First-principles data

According to DFT-PBEsol, tetragonal SiGe in P-4m2 (+2% axial strain in the [100] direction) has an E(ε) − E(0) of 3.675 meV per atom and a uniaxial stress (+ tensile, − compressive) of 2.734 GPa.
At the DFT-r2SCAN level, NaAgYInI6 in R3 shows a reciprocal of the direction-averaged inverse hole effective mass of 1.753 m0, a frequency of the highest optical mode at Γ in the computed cell of 157.8 cm^-1 and an energy relative to the composition-weighted average of Na2YInI6 and Ag2YInI6 in their R3 forms of 1.342 meV per atom.
At the PET-OMAD-S+D3(BJ) (machine-learned potential) level, BaSr2CaTe4 in P2/m shows a G_VRH of 22.83 GPa, a Hill-averaged Young's modulus of 57.35 GPa, a VRH Poisson's ratio of 0.256, a longitudinal wave velocity of the polycrystalline aggregate of 3.669 km s⁻¹, a shear sound speed (polycrystalline) of 2.101 km s⁻¹ and an elastic-constant Debye temperature T_D of 213.2 K.
When H5NF2 (Pmna) is measured, the volume is 7.87 Å³/atom (diffraction). At the PBEsol+D3(BJ) level, orthorhombic H5NF2 in Imm2 shows a mean atomic volume of 8 Å3/atom.